First-principles data

formula & symmetry & theory & mean atomic volume [Å^3/atom] & expt. \\
\hline
Ru₂P & Pnma, orthorhombic & DFT (PBEsol) & 12.9 & volume 13.09 Å³/atom (diffraction) \\
tetragonal perovskite NaTaO₃ & - & DFT (PBEsol) & 11.9 & NaTaO3 (Pnma): volume 12.54 Å³/atom (diffraction) \\
Ca₂MgP₂O₈ & R3̄m, rhombohedral & revTPSS & 11.1 & - \\
GeSn7 & P-43m & GFN1-xTB (tight binding) & 32.7 & - \\
MgCdSn₂O₆ & R3, rhombohedral & MACE-MPA-0 (machine-learned potential) & 12.5 & - \\
Fe₃Ni₂ & C2/m, monoclinic & EAM (force field) & 11.6 & - \\
Mg₂CoRhNi₄C₂ & I4/mmm, tetragonal & PET-OMat-S (machine-learned potential) & 11.4 & - \\
L12 PdCu3 & Pm-3m & DFT (PBEsol) & 12.2 & volume 12.56 Å³/atom (diffraction) \\
GeCSi₁₀ & Cm, monoclinic & DFT-LDA & 18.0 & - \\
Pt & Fm-3m & DFT (PBE) & 15.6 & volume 15.08 Å³/atom (diffraction) \\
Ti₃CN₂ & Immm, orthorhombic & PET-MAD-S 1.6 (machine-learned potential) & 9.8 & - \\
Be₄SeS₃ & P4̄3m, cubic & PET-OMat-S (machine-learned potential) & 15.2 & - \\